[GFN1-xTB (tight binding)] hexagonal diamond Si in P63/mmc: arithmetic mean of the Voigt and Reuss shear moduli = 44.72 GPa, polycrystalline Young's modulus (Hill) = 113.7 GPa, second-order elastic constant C11 = 150.7 GPa, second-order elastic constant C12 = 53.60 GPa, second-order elastic constant C13 = 41.59 GPa, second-order elastic constant C33 = 170.9 GPa; vs measured: Si (Fd-3m): shear modulus = 66.6 GPa (isotropic aggregate from single-crystal data), Young's modulus = 161 GPa (polycrystal)
[PET-OMAD-S (machine-learned potential)] MgCdS2 in No. 156: arithmetic mean of the Voigt and Reuss shear moduli = 16.31 GPa, polycrystalline Young's modulus (Hill) = 44.69 GPa, second-order elastic constant C11 = 80.18 GPa, second-order elastic constant C12 = 49.67 GPa, second-order elastic constant C13 = 42.53 GPa, second-order elastic constant C33 = 86.58 GPa
[GGA-PBEsol] rock-salt SnS in Fm-3m: arithmetic mean of the Voigt and Reuss shear moduli = 33.69 GPa, polycrystalline Young's modulus (Hill) = 85.63 GPa, second-order elastic constant C11 = 157.2 GPa, second-order elastic constant C12 = 14.78 GPa, second-order elastic constant C44 = 19.35 GPa, Poisson's ratio νH in the Hill approximation = 0.271; vs measured: SnS (Pnma): shear modulus = 23.1 GPa (at room temperature, from the speeds of sound, on a sintered polycrystal), Young's modulus = 39.6 GPa (ultrasonic pulse echo), Poisson's ratio = 0.37 (ultrasonic pulse echo)
[PET-OMat-S (machine-learned potential)] Cd2ZnTe3 in I-4m2: arithmetic mean of the Voigt and Reuss shear moduli = 15.45 GPa, polycrystalline Young's modulus (Hill) = 40.64 GPa, second-order elastic constant C11 = 60.73 GPa, second-order elastic constant C12 = 18.20 GPa, second-order elastic constant C13 = 30.61 GPa, second-order elastic constant C33 = 49.88 GPa
[SevenNet-0 (machine-learned potential)] Mg4SnSiO8 in No. 12: arithmetic mean of the Voigt and Reuss shear moduli = 69.12 GPa, polycrystalline Young's modulus (Hill) = 178.5 GPa, Poisson's ratio νH in the Hill approximation = 0.291, polycrystalline longitudinal sound velocity = 7.638 km s⁻¹, aggregate shear-wave velocity VS = 4.145 km s⁻¹, ΘD (elastic) = 619.7 K
[EAM (force field)] PtCu2Al in No. 65 (remark: doubtful: it relaxed to a cell whose proportions differ from the given one's by over 8%): arithmetic mean of the Voigt and Reuss shear moduli = 37.86 GPa, polycrystalline Young's modulus (Hill) = 103.3 GPa, Poisson's ratio νH in the Hill approximation = 0.365, polycrystalline longitudinal sound velocity = 4.025 km s⁻¹, aggregate shear-wave velocity VS = 1.858 km s⁻¹, ΘD (elastic) = 263.5 K
[SevenNet-0 (machine-learned potential)] LiBiTe2 in No. 166: arithmetic mean of the Voigt and Reuss shear moduli = 16.05 GPa, polycrystalline Young's modulus (Hill) = 41.33 GPa, second-order elastic constant C11 = 55.00 GPa, second-order elastic constant C12 = 21.24 GPa, second-order elastic constant C13 = 22.36 GPa, second-order elastic constant C33 = 49.87 GPa
[PET-OMat-S (machine-learned potential)] Co2Cu in P-3m1: arithmetic mean of the Voigt and Reuss shear moduli = 77.73 GPa, polycrystalline Young's modulus (Hill) = 203.1 GPa, second-order elastic constant C11 = 314.0 GPa, second-order elastic constant C12 = 125.9 GPa, second-order elastic constant C13 = 93.51 GPa, second-order elastic constant C33 = 318.6 GPa
[GGA-PBEsol] YF3 in Pm-3m: arithmetic mean of the Voigt and Reuss shear moduli = 30.15 GPa, polycrystalline Young's modulus (Hill) = 80.15 GPa, second-order elastic constant C11 = 209.7 GPa, second-order elastic constant C12 = 12.33 GPa, second-order elastic constant C44 = 9.63 GPa
[GGA-PBEsol] Sn2Te3Se in No. 166: arithmetic mean of the Voigt and Reuss shear moduli = 9.29 GPa, polycrystalline Young's modulus (Hill) = 25.17 GPa, second-order elastic constant C11 = 48.46 GPa, second-order elastic constant C12 = 34.95 GPa, second-order elastic constant C13 = 15.05 GPa, second-order elastic constant C33 = 39.51 GPa
[GGA-PBE] Li3SbTe4 in No. 215: arithmetic mean of the Voigt and Reuss shear moduli = 3.37 GPa, polycrystalline Young's modulus (Hill) = 8.46 GPa, second-order elastic constant C11 = 12.59 GPa, second-order elastic constant C12 = 2.34 GPa, second-order elastic constant C44 = 2.53 GPa
[TPSS] lead(II) zirconate (PbZrO3) in No. 221, fixed PbTiO3 cell: arithmetic mean of the Voigt and Reuss shear moduli = 117.5 GPa, polycrystalline Young's modulus (Hill) = 314.3 GPa, second-order elastic constant C11 = 628.6 GPa, second-order elastic constant C12 = 168.0 GPa, second-order elastic constant C44 = 72.29 GPa
[GGA-PBEsol] TaNbV2O10 in No. 75: arithmetic mean of the Voigt and Reuss shear moduli = 50.23 GPa, polycrystalline Young's modulus (Hill) = 119.2 GPa, second-order elastic constant C11 = 162.4 GPa, second-order elastic constant C12 = -10.73 GPa, second-order elastic constant C13 = 32.26 GPa
[PET-OMat-S (machine-learned potential)] ZrMo3N4 in No. 65: arithmetic mean of the Voigt and Reuss shear moduli = 68.22 GPa, polycrystalline Young's modulus (Hill) = 189.8 GPa, Poisson's ratio νH in the Hill approximation = 0.391, polycrystalline longitudinal sound velocity = 6.671 km s⁻¹, aggregate shear-wave velocity VS = 2.824 km s⁻¹, ΘD (elastic) = 433.3 K
[PET-OMat-S (machine-learned potential)] Ta4Si3Ge in No. 47: arithmetic mean of the Voigt and Reuss shear moduli = 76.55 GPa, polycrystalline Young's modulus (Hill) = 199.4 GPa, Poisson's ratio νH in the Hill approximation = 0.302, polycrystalline longitudinal sound velocity = 4.889 km s⁻¹, aggregate shear-wave velocity VS = 2.602 km s⁻¹, ΘD (elastic) = 342.3 K
[PET-OMat-S (machine-learned potential)] LaPd2As2 in No. 123: arithmetic mean of the Voigt and Reuss shear moduli = 26.26 GPa, polycrystalline Young's modulus (Hill) = 71.87 GPa, second-order elastic constant C11 = 150.5 GPa, second-order elastic constant C12 = 61.38 GPa, second-order elastic constant C13 = 62.84 GPa, second-order elastic constant C33 = 144.0 GPa